Simulation summary

orthorhombic Cs2Li3GaO4 in Ibam, no. 72 by PBEsol -> calculated width of the largest electronic gap close to EF 3.917 eV, calculated highest occupied to lowest unoccupied eigenvalue gap 3.917 eV
rhombohedral CuAlF6 in R-3, no. 148, neutral Vac_Cu defect, 32 atoms per supercell by PBEsol -> calculated width of the largest electronic gap close to EF 0.664 eV, calculated highest occupied to lowest unoccupied eigenvalue gap 0.000 eV
Cs2PtF4Cl2 in I4/mmm, K substituting for Cs, 1 in 8 by PBEsol -> calculated width of the largest electronic gap close to EF 1.969 eV, calculated highest occupied to lowest unoccupied eigenvalue gap 1.969 eV
CsKMg2Sb2 in P4mm, neutral Cu interstitial, 24-atom cell by DD-r2SCANH -> calculated width of the largest electronic gap close to EF 0.904 eV, calculated highest occupied to lowest unoccupied eigenvalue gap 0.591 eV, net spin magnetization integrated over the cell 0.996 μ_B, maximum atom-resolved spin moment 0.130 μ_B
BaInCrF6 in P3m1 by DD-r2SCANH -> calculated width of the largest electronic gap close to EF 5.324 eV, calculated highest occupied to lowest unoccupied eigenvalue gap 5.324 eV, maximum atom-resolved spin moment 2.886 μ_B
RbKBrI in P4/mmm, neutral Br vacancy, 32-atom cell by HSE06 -> calculated width of the largest electronic gap close to EF 4.176 eV, net spin magnetization integrated over the cell 1 μ_B, maximum atom-resolved spin moment 0.008 μ_B
R-phase BiFeO3 by HISS -> calculated width of the largest electronic gap close to EF 4.325 eV, calculated highest occupied to lowest unoccupied eigenvalue gap 4.325 eV, maximum atom-resolved spin moment 4.137 μ_B [measured: ordered moment = 4.11 μB (rhombohedrally distorted perovskite, single crystal, for Fe)]
rhombohedral BaBi2Al2O7 in R32, no. 155, Cd_Al defect, 25% Cd substitution by B1WC -> calculated width of the largest electronic gap close to EF 2.025 eV, calculated highest occupied to lowest unoccupied eigenvalue gap 1.601 eV, net spin magnetization integrated over the cell 1 μ_B, maximum atom-resolved spin moment 0.314 μ_B
monoclinic Ba6SSe3Te2 in C2/m, no. 12, neutral Vac_Ba defect (next to 2 S, 3 Se and 1 Te), 36 atoms per supercell by r2SCAN50 -> calculated width of the largest electronic gap close to EF 2.261 eV, maximum atom-resolved spin moment 0.730 μ_B
orthorhombic Pb3SnSe3Te in Amm2, no. 38, neutral Te_Se defect (next to 5 Pb and 1 Sn), 32 atoms per supercell by HSE06 (remark: doubtful: the cells may differ in a second way, such as a distortion that only some of them made, so their differences needn't come from the stated change) -> calculated width of the largest electronic gap close to EF 0.243 eV, calculated highest occupied to lowest unoccupied eigenvalue gap 0.243 eV
triclinic ordered Pb4SnS2.5Se2.5 in P-1, no. 2, neutral Sn_Pb defect (site 4 of 4), 40 atoms per supercell by HSE06 -> calculated width of the largest electronic gap close to EF 0.302 eV, calculated highest occupied to lowest unoccupied eigenvalue gap 0.302 eV
monoclinic ordered In0.4Ga0.6P0.4Sb0.6 in Cm, no. 8, Mg_In defect (next to 2 P and 2 Sb), 1/6 substitution by HSE06 -> calculated width of the largest electronic gap close to EF 0.614 eV, calculated highest occupied to lowest unoccupied eigenvalue gap 0.000 eV